First-principles data

DFT (PBEsol) predicts that Ti3NbN4 (space group P4/mmm) (remark: doubtful: it includes the strain energy of another functional's geometry) has a formation energy of -1.97 eV per atom.

PBE+D3(BJ) predicts that In3Ga2P3As2 (space group No. 8) (remark: doubtful: it includes the strain energy of another functional's geometry) has a formation energy of -0.24 eV per atom.

PET-OMat-S+D3(BJ) (machine-learned potential) gives CuZn2ScS4 (space group I-42m) a formation energy of -1.02 eV per atom.

r2SCAN meta-GGA gives Y2Al3InN6 (space group No. 12) a formation energy of -1.20 eV per atom.

LAK predicts that cubic potassium hexafluorochromate(IV) has a formation energy of -3.03 eV per atom.

DFT (PBEsol) gives Ge2SiC (space group No. 31) a formation energy of 0.22 eV per atom.

DFT-LDA gives NbW3Te8 (space group No. 6) (remark: doubtful: it includes the strain energy of another functional's geometry) a formation energy of -0.20 eV per atom.

PBEsol+D3 predicts that Hg5Se4Te (space group I-4m2) has a formation energy of -0.17 eV per atom.

DFT (PBE) gives RbYCdAs2 (space group No. 36) (remark: doubtful: it includes the strain energy of another functional's geometry) a formation energy of -0.69 eV per atom.

DFT (PBE) predicts that Pb2MgMoO6 (space group No. 87) has a formation energy of -1.78 eV per atom.

DFT-LDA gives Cs2Hg2Sb2Se3S3 (space group No. 8) a formation energy of -0.57 eV per atom.

PET-OMat-S+D3(BJ) (machine-learned potential) gives Cd2Hg2SeTe3 (space group No. 8) a formation energy of -0.24 eV per atom.

PW91 gives PtNiSiGe (space group No. 4) (remark: doubtful: it includes the strain energy of another functional's geometry) a formation energy of -0.37 eV per atom.

revPBE predicts that KYS2 (space group No. 166) (remark: doubtful: it includes the strain energy of another functional's geometry) has a formation energy of -1.86 eV per atom.

DFT (PBEsol) gives Li5Bi (space group R32) (remark: doubtful: it includes the strain energy of another functional's geometry) a formation energy of -0.29 eV per atom.

r2SCAN+D4 predicts that ordered In0.5Ga0.5Sb (space group No. 156) (remark: doubtful: it includes the strain energy of another functional's geometry) has a formation energy of -0.17 eV per atom.

DFT (PBEsol) gives Sr2ScVO6 (space group No. 87) a formation energy of -3.09 eV per atom.

PBE+D3(BJ) predicts that Se2S7 (space group No. 1) has a formation energy of -0.05 eV per atom.

DFT-LDA gives GST-124 (GeSb2Te4) (space group No. 160) a formation energy of -0.11 eV per atom. When GeSb2Te4 (layered tetradymite-like, R-3m) is measured, the formation enthalpy is -79.14 kJ/mol (298 K, silver-saturated, extrapolated from 455-505 K, EMF of galvanic cells).

SevenNet-0 (machine-learned potential) predicts that Al4PAs2Sb (space group No. 160) has a formation energy of -0.42 eV per atom.

MACE-MPA-0 (machine-learned potential) predicts that Ga3NPAs (space group Cm) has a formation energy of -0.26 eV per atom.

BLYP predicts that Na2TaNbO6 (space group No. 5) has a formation energy of -2.74 eV per atom.

DFT (PBEsol) gives beta-trisilicon tetranitride (space group No. 176) (remark: doubtful: it includes the strain energy of another functional's geometry) a formation energy of -1.26 eV per atom. In the lab, it shows a formation enthalpy of -828 kJ/mol (powder, 298.15 K, fluorine combustion calorimetry).

DFT (PBEsol) predicts that wolframite-type scandium orthotantalate has a formation energy of -3.29 eV per atom.